| Compound | Space group | Functional | Static k value | measured |
|---|---|---|---|---|
| CuB2O4 | I-42d | revPBE | 8.1 | static permittivity = 5.3 (tetragonal, ceramic, 293 K, terahertz time domain spectroscopy) |
| ferroelectric LiNbO3 | - | BLYP | 38.4 | static permittivity = 28 (single crystal, 298 K, component along modulating field) |
| β-CdP2 | - | r2SCANh | 10.1 | - |
| thenardite (Na2SO4) | Fddd | DFT (PBEsol) | 5.8 | static permittivity = 7.9 (298 K) |
| rutile-type MnF2 | - | B3LYP | 7.7 | - |
| CaSi2B2O8 | Pnma | B3LYP | 7.2 | static permittivity = 6.74 (by parallel-plate capacitance, on a single crystal) |
| baghdadite (Ca3ZrSi2O9) | - | revPBE | 13.8 | static permittivity = 10.6 (cuspidine, ceramic, microwave frequency) |
| MgFe2O4 | Imma | HSEsol | 14.0 | MgFe2O4 (Fd-3m): static permittivity = 8.5 (298 K) |